Calculated properties

WC gives O6PbSr2Ti (#123) a computed electronic band gap of 0.3 eV.
PBE gives BaO6Sc2Sn (#155) a computed electronic band gap of 1.2 eV.
PBEsol predicts that anatase (O2Ti) (+0.75% biaxial strain in the (001) plane) has a computed electronic band gap of 2.0 eV. Experiment gives unstrained O2Ti (anatase, I41/amd) a band gap of 3.2 eV.
PBE predicts that Ti3Mo3C5 (Cm) has a computed electronic band gap of 0.0 eV.
HSE06@PBE gives Al4SSeTe2 (#156) (-2% uniaxial strain along [1-100]) a computed electronic band gap of 1.2 eV.
rVV10 predicts that Br2F2Sn (#65) (-1.2% biaxial strain in the (010) plane) has a computed electronic band gap of 0.9 eV.
r²SCAN gives VZr2 (#187) a computed electronic band gap of 0.0 eV.
r²SCAN gives O3PbSn (#221) (on the lattice of PbTiO3) a computed electronic band gap of 3.5 eV. Experimentally, unstrained O3PbSn (Fd-3m) has a band gap of 2.8 eV (powder, UV-vis diffuse reflectance).
PBE predicts that Cu5Ir (#166) (at 1.5 GPa) has a computed electronic band gap of 0.0 eV.
GW (G₀W₀@PBEsol) predicts that γ-BrCu (#216) (started as I-4m2) has a computed electronic band gap of 1.3 eV. When it is measured, the band gap is 3.05 eV (zinc blende, 298 K).
PBE0@PBE predicts that AgAlO2 (#194) (+4.5% biaxial strain in the (0001) plane) has a computed electronic band gap of 3.6 eV. When unstrained AgAlO2 (Pna21) is measured, the band gap is 2.83 eV.
GW (G₀W₀@PBE) predicts that ordered GeS0.5Se0.5 (#31) has a computed electronic band gap of 1.3 eV. Measurements on GeS0.5Se0.5 (alloy, Pnma) find a band gap of 1.28 eV (optical absorption).
PBE predicts that O8Si3Ti (#12) (+2.25% biaxial strain in the (010) plane, other dimensions held) has a computed electronic band gap of 1.8 eV.
HSEsol predicts that BaSrTi2O6 (Pm) has a computed electronic band gap of 3.4 eV. When Ba0.5Sr0.5TiO3 (alloy, Pm-3m) is measured, the optical gap is 3.96 eV (film).
r²SCAN predicts that In2AlAsSb2 (Imm2) has a computed electronic band gap of 0.4 eV.
PBE+D3 gives Al5Cd (#10) a computed electronic band gap of 0.0 eV.
HSE06@PBE predicts that beta-Ge3N4 (started as P63/m) has a computed electronic band gap of 3.6 eV.
GW (G₀W₀@PBEsol) gives 1T-Se2Sn (#164) a computed electronic band gap of 0.7 eV. In the lab, it shows a band gap of 1.0 eV.
LAK predicts that AlMo2Ni (#25) (at 8 GPa) has a computed electronic band gap of 0.0 eV.
HSE06@PBE predicts that Mo2Se7TeW2 (#6) has a computed electronic band gap of 1.3 eV.
HSE06 predicts that InN6Sc5 (#12) (+1% biaxial strain in the (100) plane) has a computed electronic band gap of 1.5 eV.
PBE predicts that GeLi4O10SiZr2 (#115) (on the lattice of Li4Ti2SiGeO10) has a computed electronic band gap of 4.8 eV.
GW (G₀W₀@PBE) predicts that TaO2F (P4/mmm) (+1.5% uniaxial strain along [110], other dimensions held) has a computed electronic band gap of 2.8 eV. Experimentally, unstrained TaO2F (Pm-3m) has an optical gap of 4.1 eV (powder, diffuse reflectance).
HSE06 predicts that Al3NiN (Pm-3m) has a computed electronic band gap of 0.0 eV.